{"compound": "ScSi2", "space_group": "Cmcm", "lab value": "ScSi2 (P6/mmm): volume 15.02 Å³/atom (diffraction)", "method": "r2SCAN", "cell volume per atom [A^3/atom]": 16.8}
{"compound": "BrF2Sb", "space_group": "Cmc2_1", "method": "HSE06", "computed minimum vertical gap between the valence and conduction bands [eV]": 4.80, "computed band-gap energy (incl. SOC) [eV]": 4.55}